LiPH2Se2 (space group C2/m) / DFT-r2SCAN / V/N 19 A^3/atom
Ga₂VO₄ (space group Imma) / r²SCAN+U / modulus of rigidity (G) 83 GPa / E 219 GPa
Ag₂BeSiSe₄ (space group I4̄) / DFT-HSE06 / calculated E_gap 2.4 eV
Dy₃Co₆Ge₅ (space group Immm) / DFT-r2SCAN (remark: 4f moments left out) / maximum atomic magnetic moment μ_max 1.82 μ_B / μ_0M_s 0.00 T / absolute value of the spin polarization at EF 0.00 % / ferromagnetic stabilization energy relative to the lowest competing magnetic order -43 meV per magnetic atom
Sn₂Te₅ (space group C2/m) / rev-vdW-DF2 / E_form -0.1 eV/atom
ThMnCo4 (space group P-6m2) / DFT-r2SCAN / B0 142 GPa
Ba₅La₃S₈ (space group R3̄m) / DFT-r2SCAN / E_form -2.4 eV/atom
stannite Ag₂ZnSnS₄ / AFQMC on cohesion (against r²SCAN) / AFQMC correction to the cohesive energy 0.05 eV/atom
FeSi-type RuSi (space group P2₁3) / DFT-r2SCAN / V/N 13 A^3/atom
Mo2Ga2C (space group P63/mmc) / DFT-r2SCAN / B0 166 GPa [experimental value: bulk modulus 139 GPa (synchrotron X-ray diffraction in a diamond anvil cell)]
Zn3BeSe4 (space group I-42m) / r²SCAN+rVV10 / B0 71 GPa
Ca₂P₂S₆ (space group P2₁/c) / diffusion Monte Carlo on cohesion (with LDA's fixed nodes) / atomisation energy per atom calculated with diffusion QMC 4.00 eV/atom
Ca₅Ga₆O₁₄ (space group Cmc2₁) / DFT-r2SCAN / E_form -2.6 eV/atom
AlTa₇N₈ (space group Fm3̄m) / DFT-r2SCAN / E_form -1.0 eV/atom
CaLaFeTaO₆ (space group Pc) / r²SCAN+U / net spin moment 0.0 Bohr magnetons per atom
SrPdGe₃ (space group I4mm) / the RPA on formation and cohesion (on r²SCAN's orbitals) / E_coh (RPA) 3.85 eV/atom / formation energy from exact exchange plus RPA correlation (EXX+RPA) -0.511 eV/atom
Ba₃Sb₂P (space group P6̄2m) / DFT-r2SCAN / net spin moment 0.0 Bohr magnetons per atom
LiC₃H₂N₇·H₂O (space group P1̄) / r²SCAN+rVV10 / net spin moment 0.0 Bohr magnetons per atom
calcite-type VBO3 (space group R-3c) / r²SCAN+DMFT on the frontier bands at 600 K / instantaneous local moment √⟨m_z²⟩ from DMFT for the frontier bands 2 μ_B
Rb2B2Se7 (space group C2/c) / DFT-HSE06 / calculated smallest valence-to-conduction band separation at the same k-point 2.89 eV
chalcopyrite BeSiAs₂ / DFT-r2SCAN / net spin moment 0.0 Bohr magnetons per atom
Mg₂AsF (space group P2₁/m) / DFT-HSE06 / HSE06 bulk modulus 44.4 GPa / shear modulus calculated with the HSE06 hybrid functional 34 GPa / E (HSE06) 81 GPa
orthorhombic Y2TiO5 (space group Pnma) / DFT-HSE06 / calculated E_gap 5.2 eV
Na3AlH6 (space group P21/c) / r²SCAN+rVV10 / density 1.55 g/cm3 / E_hull (compound itself excluded from the hull) -13 meV/atom / cohesion energy 2.40 eV/atom [experimental value: density 1.45 g/cm³]